Computed values

Within PBEsol, MoAs in P63/mmc is found to have a volume of 15.9 A^3/atom.
As measured, AlCu (C2/m) has a formation enthalpy of -9.8 kcal/mol (298 K). Within WC, AlCu in Pm-3m (started as CsCl type) is found to have a formation enthalpy of -0.18 eV/atom.
Sn2GeSeTe2 in P-3m1 (+0.8% biaxial strain in the (0001) plane) was studied in PBE, where its mean biaxial stress (tension positive) equals 0.401 GPa.
Within HSE06@PBE, an atomically thin sheet of Sb2SeTe2 (remark: doubtful) is found to have a calculated min. direct gap of 1.278 eV.
CsCl-type IrAl was studied in PBE, where its volume equals 13.7 A^3/atom.
Within PBE0@PBE, chernovite (YAsO4) (+1.6% uniaxial strain along [100]) is found to have a calculated min. direct gap of 6.374 eV.
Measurements on YF3 (Pnma) at ambient pressure find a density of 5.069 g/cm³. Within PBEsol, YF3 in P-3m1 (at 12 GPa) is found to have a lattice constant a of 3.749 Å, a c of 4.211 Å, a density ρ of 4.726 g/cm^3 and a mean NN distance of 2.174 Å.
WRu in P-6m2 was studied in SCAN, where its volume equals 14.3 A^3/atom.
Within PBE, NbTiO4 in Pc is found to have a maximum local spin moment of 0.417 μB.
L10 FePd in P4/mmm (spins alternating (001) planes) was studied in PBE (remark: doubtful: it includes the strain energy of another functional's geometry), where its energy difference E − E(FM start) equals 76.28 meV per Fe atom.
Within rev-vdW-DF2, Ge2SSe in Pmn21 (+0.8% biaxial strain in the (010) plane) (remark: doubtful) is found to have a mh* (harmonic average over directions) of 0.351 m0.
Experimentally, SnO (tetragonal, P4/nmm) has a formation enthalpy of -286 kJ/mol. Within LDA, SnO in P63mc is found to have a formation enthalpy of -0.91 eV/atom.
Rh5Ni3 in Cmm2 (on the lattice of Pt5Ni3) was studied in PBE, where its magnetic moment equals 0.42 Bohr magnetons per atom.
Within PBE, SbB7N8 in Amm2 (remark: doubtful) is found to have a near-Fermi-level density of states (DOS, window half-width ≈ 0.4 eV) of 0.163 states/eV per atom.
ZrTiSi4 in Amm2 (-1.2% biaxial strain in the (100) plane) was studied in LDA, where its near-Fermi-level density of states (DOS, window half-width ≈ 0.2 eV) equals 0.227 states/eV per atom, its energy relative to the unstrained structure equals 3.764 meV per atom and its mean biaxial stress (tension positive) equals -3.423 GPa.
InAlO3 in R3c (+1.5% biaxial strain in the (0001) plane) was studied in PBE, where its energy relative to the unstrained structure equals 6.014 meV per atom and its mean biaxial stress (tension positive) equals 6.266 GPa.
InGaTe2 in P-6m2 (+1.6% biaxial strain in the (0001) plane, other dimensions held) was studied in PBE+D3(BJ) (remark: doubtful: the gap is so narrow that the bands may be crossed or inverted), where its calculated band gap equals 0.09 eV.
Within LDA, fcc Tl (remark: doubtful) is found to have an E − E_hcp of 20.52 meV per atom.
InCuO in P4322 (at 1.5 GPa) was studied in MACE-MPA-0 (machine-learned potential), where its volume equals 17.1 A^3/atom.
Experiment gives NaIO2F2 (Cmcm) a volume of 15.43 Å³/atom (293 K, diffraction). Within PBEsol, NaIO2F2 in Cmcm is found to have a volume of 15.6 A^3/atom.
Within PBE, Nb3N5 in Cmcm (+3.6% uniaxial strain along [100]) is found to have a mh* (harmonic average over directions) of 0.636 m0, an energy relative to the unstrained structure of 11.03 meV per atom and a σ (uniaxial, tension positive) of 7.880 GPa.
Measurements on K3Sb (Fm-3m) find a density of 2.59 g/cm³ (cubic, X-ray density) and a = 8.493 Å (powder). Within PBEsol, cubic K3Sb is found to have a density ρ of 2.708 g/cm^3, a mean NN distance of 3.624 Å, a lattice constant a of 8.370 Å and an average distance from the Sb site to its 8 nearest neighbors of 3.624 Å.
Within PBE, NbMoCo6 in P-6m2 (-3.6% uniaxial strain along [11-20]) is found to have a magnetic moment of 0.24 Bohr magnetons per atom.
GeBiSbTe4 in R3m was studied in rev-vdW-DF2, where its formation enthalpy equals -0.14 eV/atom.
Measurements on Tb3CoGaS7 (P63) find a volume of 20.37 Å³/atom (173 K, diffraction). Within PBE, Tb3CoGaS7 in P63 is found to have a volume of 20.4 A^3/atom.
Within LDA+U, KCr3O8 in C2/m (spins ferromagnetic) is found to have a magnetic moment of 0.25 Bohr magnetons per atom.
Experiment gives unstrained InSb (F-43m) a volume of 33.85 Å³/atom (diffraction). Within PET-OMat-S (machine-learned potential), wurtzite InSb (+3% biaxial strain in the (11-20) plane) is found to have a volume of 38.0 A^3/atom.
Within PBE+D3(BJ), MoSSe in P63mc (+2.4% biaxial strain in the (0001) plane) is found to have a lattice constant a of 3.287 Å, a c of 12.25 Å, a density ρ of 5.996 g/cm^3, a mean NN distance of 2.461 Å, a shortest Se–neighbor distance in the first coordination shell of 2.538 Å and a largest Se–ligand distance in the first coordination shell of 2.538 Å.
In the lab, unstrained CuCl (sphalerite, F-43m) shows a Debye temperature of 240 K (300 K). In the lab, unstrained CuCl (zincblende, F-43m) shows a Poisson's ratio of 0.396 (Hill average from single-crystal stiffnesses, ultrasonic pulse), a longitudinal speed of sound of 3.512 km/s (Hill average from single-crystal stiffnesses, ultrasonic pulse) and a transverse speed of sound of 1.456 km/s (Hill average from single-crystal stiffnesses, ultrasonic pulse). CuCl in P63mc (on the lattice of CuBr) was studied in GFN1-xTB (tight binding), where its C33 equals 57.41 GPa, its C44 equals 14.27 GPa, its Poisson's ratio (Hill) equals 0.250, its vL (polycrystal) equals 3.853 km/s, its transverse wave speed cT in a polycrystalline solid equals 2.224 km/s and its Debye characteristic temperature from elastic data equals 253.0 K.
Ca3PSb in Pmm2 (-2.25% biaxial strain in the (010) plane, other dimensions held) was studied in HSE06@PBE, where its calculated band gap equals 0.80 eV.
Measurements on SrCl2 (Fm-3m) find a volume of 28.23 Å³/atom (diffraction). fluorite-type SrCl2 in Fm-3m was studied in CHGNet 0.3.0+D3(BJ) (machine-learned potential), where its volume equals 28.1 A^3/atom.
Within PBE, YSc2InN4 in I-4m2 (+2% biaxial strain in the (001) plane) is found to have a lattice constant a of 4.772 Å, a c of 9.213 Å, a density ρ of 5.534 g/cm^3, a mean NN distance of 2.257 Å, a shortest N–neighbor distance in the first coordination shell of 2.206 Å and a largest N–ligand distance in the first coordination shell of 2.400 Å.